DFT results

Task: estimate the r2SCAN+rVV10 result for Hf<sub>3</sub>Ge (Pm-3m).
Answer: density of states within about 0.2 eV of the Fermi level 0.719 states/eV per atom and mean Fermi velocity 4.116 10⁵ m/s

Task: estimate the PBEsol result for Mg<sub>3</sub>SeO<sub>2</sub> (Cmc2<sub>1</sub>).
Answer: mean electronic relative permittivity 4.259, mean lattice thermal conductivity at 300 K 7.177 W/(m K), mean lattice thermal conductivity at 300 K with a single isotope of each element 7.358 W/(m K) and long-wavelength refractive index (mean over directions) 2.064

Q: What does PBEsol give for face-centered cubic Pt?
A: The volume is 15.0 Å³ per atom.
In experiments on Pt (Fm-3m), the volume is 15.09 Å³/atom (diffraction).

Q: What does LDA give for TlCdFCl<sub>2</sub> (P2<sub>1</sub>/m)?
A: The mean electron effective mass is 0.59 electron masses.

Q: What does vdW-DF2 give for TiVTa2C4 (P2/m)?
A: The density of states within about 0.2 eV of the Fermi level is 0.469 states/eV per atom.

Q: What does PET-OMat-S (machine-learned potential) give for LaCu<sub>4</sub>In (F-43m) (remark: without LO-TO splitting)?
A: The highest zone-center phonon frequency is 214 cm⁻¹.

Task: estimate the PBEsol result for VNi (P4/mmm).
Answer: formation energy -0.20 eV per atom

Task: estimate the r²SCAN result for PdNiO<sub>2</sub> (R-3m) (-0.5% biaxial strain in the (0001) plane).
Answer: density of states within about 0.2 eV of the Fermi level 0.575 states/eV per atom, mean Fermi velocity 3.123 10⁵ m/s, energy relative to the unstrained cell 0.551 meV/atom and mean in-plane stress, positive in tension -1.735 GPa

Task: estimate the r²SCAN result for Li<sub>3</sub>TaSe<sub>4</sub> (P-43m) (remark: doubtful).
Answer: mean electron effective mass 1.64 electron masses

Q: What does PET-OMat-S (machine-learned potential) give for Zr<sub>4</sub>AuZn<sub>3</sub> (P4/mmm)?
A: The elastic constant C44 is 62.60 GPa, the Poisson's ratio (Hill average) is 0.378, the longitudinal speed of sound in a polycrystal is 4.186 km/s, the transverse speed of sound in a polycrystal is 1.854 km/s and the elastic Debye temperature is 233.6 K.

Q: What does HSE12s give for Sn3Si2 (Imm2)?
A: The volume is 28.4 Å³ per atom.

Q: What does r²SCAN give for MgZnSe<sub>2</sub> (P3m1)?
A: The lattice constant a is 4.100 Å, the lattice constant c is 6.722 Å, the density is 4.201 g/cm³, the mean distance to the nearest neighbour is 2.485 Å, the shortest distance from Zn to its first shell of neighbours is 2.457 Å and the longest distance from Zn to its first shell of neighbours is 2.496 Å.

Q: What does PET-OMat-S (machine-learned potential) give for IrRh<sub>2</sub> (I4/mmm)?
A: The formation energy is -0.02 eV per atom.

Task: estimate the PBEsol result for BaMgPt<sub>2</sub>O<sub>6</sub> (Amm2).
Answer: volume 12.1 Å³ per atom

Task: estimate the PBEsol result for In<sub>2</sub>GaN<sub>2</sub>As (P3m1) (+1.5% shear strain between [1-100] and [11-20]).
Answer: density of states within about 0.2 eV of the Fermi level 0.093 states/eV per atom, energy relative to the unstrained cell 0.652 meV/atom and shear stress 0.773 GPa

Task: estimate the r²SCAN result for MgTi3C (Pm-3m).
Answer: volume 15.3 Å³ per atom

Q: What does r²SCAN give for Ti<sub>2</sub>Pd<sub>2</sub>GeSi (R3m) (remark: without LO-TO splitting)?
A: The highest zone-center phonon frequency is 319 cm⁻¹.

Q: What does optB86b-vdW give for TiPdP (P-62m)?
A: The density of states within about 0.2 eV of the Fermi level is 0.861 states/eV per atom.

Q: What does HSE06 give for GaB4As5 (Cm)?
A: The theoretical band gap is 1.29 eV.

Q: What does HSE06 give for ScSbO<sub>3</sub> (R3m)?
A: The mean electron effective mass is 0.58 electron masses.

Task: estimate the r²SCAN result for Lu<sub>2</sub>BiTe (R-3m).
Answer: volume 28.7 Å³ per atom

Q: What does PET-OMat-S (machine-learned potential) give for GeCSi<sub>6</sub> (Pm)?
A: The highest zone-centre vibration of the computed cell is 674.5 cm⁻¹ and the energy of mixing from GeSi3 and CSi3 in the P2/m structure is 17.95 meV/atom.

Task: estimate the SOGGA11 result for InBiO<sub>4</sub> (P2/c) (+3% biaxial strain in the (001) plane).
Answer: volume 14.2 Å³ per atom

Task: estimate the HISS result for ordered PbSnTe0.5S0.5Se (#6).
Answer: mean electron effective mass 0.28 electron masses

Task: estimate the PBEsol+D3(BJ) result for CsH<sub>2</sub>I (Pmmn).
Answer: formation energy -1.10 eV per atom

Task: estimate the PBEsol result for SnO<sub>2</sub> (Pbca) (+1% biaxial strain in the (001) plane).
Answer: volume 11.2 Å³ per atom
Experimentally, unstrained SnO2 (P42/mnm) has a volume of 11.92 Å³/atom (diffraction).

Q: What does PBEsol give for RbGeSbBr<sub>6</sub> (P312) (+2% uniaxial strain along [0001])?
A: The energy relative to the unstrained cell is 0.249 meV/atom and the uniaxial stress, positive in tension is 0.108 GPa.

Task: estimate the HSE06 result for HfS<sub>2</sub> (Pca2<sub>1</sub>).
Answer: theoretical band gap 1.99 eV
Measurements on HfS2 (1T, CdI2-type, P-3m1) find a band gap of 1.99 eV (300 K, optical absorption).

Q: What does HSE06 give for A15 Mo<sub>3</sub>Sn (-2% biaxial strain in the (001) plane)?
A: The lowest optical phonon at the zone centre (negative if imaginary) is 106.0 cm⁻¹.

Task: estimate the SevenNet-l3i5+D3(BJ) (machine-learned potential) result for stannite Cu<sub>2</sub>CdSiTe<sub>4</sub> (I-42m) (+2% biaxial strain in the (110) plane).
Answer: energy relative to the unstrained cell 5.924 meV/atom and mean in-plane stress, positive in tension 1.709 GPa

Task: estimate the HSE06 result for Fe5NiGa2 (I4/mmm) (-3% biaxial strain in the (100) plane).
Answer: lowest optical phonon at the zone centre (negative if imaginary) 76.55 cm⁻¹

Q: What does PET-MAD-S 1.6 (machine-learned potential) give for BaGa<sub>6</sub> (P4/mmm)?
A: The volume is 22.1 Å³ per atom.